Compound	Space group	Functional	Remark	Result	measured
Cr2IrSe5	P2/c	r2SCAN+rVV10	-	maximum local magnetic moment 2.98 μ_B; magnetization 0.44 T; absolute DOS spin polarization at EF 16 %	-
CrZrSe3F	P21/m	r2SCAN+rVV10	the magnetic order is undecided	maximum local magnetic moment 2.89 μ_B; magnetization 0.26 T; energy of the lowest non-ferromagnetic order relative to the ferromagnetic state 0.0 meV per magnetic atom	-
iron mononitride	No. 63	r2SCAN	-	maximum local magnetic moment 3.24 μ_B; magnetization 0.00 T	-
LaNiO2	C2/m	r2SCAN+U	-	maximum local magnetic moment 0.92 μ_B; magnetization 0.00 T; energy of the lowest non-ferromagnetic order relative to the ferromagnetic state -2.7 meV per magnetic atom	-
Ta2Mn3Fe	No. 123	r2SCAN	-	maximum local magnetic moment 2.88 μ_B; magnetization 0.00 T; absolute DOS spin polarization at EF 0.00 %; energy of the lowest non-ferromagnetic order relative to the ferromagnetic state -8 meV per magnetic atom	-
divanadium phosphide	No. 38	r2SCAN	-	maximum local magnetic moment 0.33 μ_B; magnetization 0.00 T; absolute DOS spin polarization at EF 2 %	-
GaMo3N5	No. 63	r2SCAN	the magnetic order is undecided	maximum local magnetic moment 0.95 μ_B; magnetization 0.00 T; absolute DOS spin polarization at EF 0.00 %; energy of the lowest non-ferromagnetic order relative to the ferromagnetic state -4 meV per magnetic atom	-
SrV3NSe4	No. 59	r2SCAN+rVV10	-	maximum local magnetic moment 1.55 μ_B; magnetization 0.00 T; energy of the lowest non-ferromagnetic order relative to the ferromagnetic state -23 meV per magnetic atom	-
MgTi2Te4	No. 227	r2SCAN+rVV10	-	maximum local magnetic moment 0.95 μ_B; magnetization 0.11 T; absolute DOS spin polarization at EF 100 %; energy of the lowest non-ferromagnetic order relative to the ferromagnetic state 12 meV per magnetic atom	-
Ba3SrO3	P-1	r2SCAN	-	maximum local magnetic moment 0.03 μ_B; magnetization 0.00 T; absolute DOS spin polarization at EF 0.00 %	-
Li3Hf2Cu3	No. 123	r2SCAN	-	maximum local magnetic moment 0.22 μ_B; magnetization 0.10 T; absolute DOS spin polarization at EF 11 %; energy of the lowest non-ferromagnetic order relative to the ferromagnetic state 4 meV per magnetic atom	-
BaIrO5	No. 2	r2SCAN+rVV10	-	maximum local magnetic moment 0.24 μ_B; magnetization 0.00 T; energy of the lowest non-ferromagnetic order relative to the ferromagnetic state -26 meV per magnetic atom	-
W2MoO7	No. 1	r2SCAN+U+rVV10	-	maximum local magnetic moment 1.70 μ_B; magnetization 0.25 T	-
Fe3Si4O12	No. 2	r2SCAN+U+rVV10	-	maximum local magnetic moment 3.91 μ_B; magnetization 0.00 T; energy of the lowest non-ferromagnetic order relative to the ferromagnetic state -40.7 meV per magnetic atom	-
Co3Rh5	No. 187	r2SCAN	-	maximum local magnetic moment 2.21 μ_B; magnetization 0.34 T; absolute DOS spin polarization at EF 10 %; energy of the lowest non-ferromagnetic order relative to the ferromagnetic state -18 meV per magnetic atom	-
α-Fe2O3	R-3c	HSE06	-	maximum local magnetic moment 3.93 μ_B; magnetization 0.00 T; energy of the lowest non-ferromagnetic order relative to the ferromagnetic state -245 meV per magnetic atom	ordered moment 5 μB (α, corundum, for Fe), saturation magnetisation 0.00314 T (α (hematite, corundum type), weak moment of canted antiferromagnet)
La2V5Sb3	No. 164	r2SCAN+rVV10	-	maximum local magnetic moment 1.14 μ_B; magnetization 0.00 T; absolute DOS spin polarization at EF 0.00 %; energy of the lowest non-ferromagnetic order relative to the ferromagnetic state -12 meV per magnetic atom	-
iron monosulfide	No. 62	r2SCAN+rVV10	-	maximum local magnetic moment 3.10 μ_B; magnetization 0.00 T; absolute DOS spin polarization at EF 0.00 %; energy of the lowest non-ferromagnetic order relative to the ferromagnetic state -203.9 meV per magnetic atom	FeS (P-62c): ordered moment 3.21 μB (for Fe)
LaBiRuO5	No. 60	r2SCAN+rVV10	the magnetic order is undecided	maximum local magnetic moment 1.07 μ_B; magnetization 0.22 T; absolute DOS spin polarization at EF 100 %; energy of the lowest non-ferromagnetic order relative to the ferromagnetic state 0.0 meV per magnetic atom	-
SrNb	No. 129	r2SCAN	-	maximum local magnetic moment 0.30 μ_B; magnetization 0.00 T; absolute DOS spin polarization at EF 10 %	-
ScTi3Sb4	No. 12	r2SCAN+rVV10	the magnetic order is undecided	maximum local magnetic moment 0.21 μ_B; magnetization 0.00 T; absolute DOS spin polarization at EF 0.00 %; energy of the lowest non-ferromagnetic order relative to the ferromagnetic state 0.0 meV per magnetic atom	-
UReO6	No. 11	r2SCAN+rVV10	-	maximum local magnetic moment 0.90 μ_B; magnetization 0.00 T; energy of the lowest non-ferromagnetic order relative to the ferromagnetic state -15.8 meV per magnetic atom	-
NbMn4Al8	No. 139	r2SCAN	-	maximum local magnetic moment 2.57 μ_B; magnetization 0.60 T; absolute DOS spin polarization at EF 27 %; energy of the lowest non-ferromagnetic order relative to the ferromagnetic state 54 meV per magnetic atom	-
Fe4Ru7CuSn4	No. 215	r2SCAN	-	maximum local magnetic moment 3.34 μ_B; magnetization 0.86 T; absolute DOS spin polarization at EF 20 %; energy of the lowest non-ferromagnetic order relative to the ferromagnetic state 174 meV per magnetic atom	-